Computed values

Compound	Space group	Method	Result	measured
BaFe2(PO4)2	P1	r2SCAN+U	computed least direct gap 3.09 eV	BaFe2(PO4)2 (R-3): optical gap = 1.5 eV (optical spectroscopy)
LaCuTa2O7Cl	P4/mmm	r2SCAN+U	computed least direct gap 1.59 eV; computed band gap with spin-orbit coupling 1.59 eV	-
CsH3P2O6	P-1	hybrid DFT (HSE06)	computed least direct gap 7.34 eV; computed band gap with spin-orbit coupling 7.28 eV	-
SrLa2IrO6	P2_1/c	hybrid DFT (HSE06)	computed least direct gap 1.62 eV	-
Ba3GaO5	I4/mcm	hybrid DFT (HSE06)	computed least direct gap 0.30 eV	-
C11H15N3O5	P-1	hybrid DFT (HSE06)	computed least direct gap 4.35 eV; computed band gap with spin-orbit coupling 4.35 eV	-
Tl2HgBr2	P2_1/m	r2SCAN+rVV10	computed least direct gap 1.92 eV; computed band gap with spin-orbit coupling 1.04 eV	-
Tl2BaPuCl8	P2/m	hybrid DFT (HSE06)	computed least direct gap 1.07 eV	-
Li3NiMn3O8	P-1	hybrid DFT (HSE06)	computed least direct gap 2.61 eV	-
ScGaO3	C2/c	GW (G0W0 from r2SCAN)	computed least direct gap 6.06 eV; quasiparticle weight at valence top 0.77; quasiparticle weight at conduction bottom 0.83; computed band gap with spin-orbit coupling 5.92 eV; computed least direct gap with spin-orbit coupling 6.06 eV	-
ZrNF	P2_1/c	hybrid DFT (HSE06)	computed least direct gap 3.76 eV; computed band gap with spin-orbit coupling 3.29 eV	-
Tl2CrTi2S6	P-1	hybrid DFT (HSE06)	computed least direct gap 1.11 eV; computed band gap with spin-orbit coupling 1.10 eV	-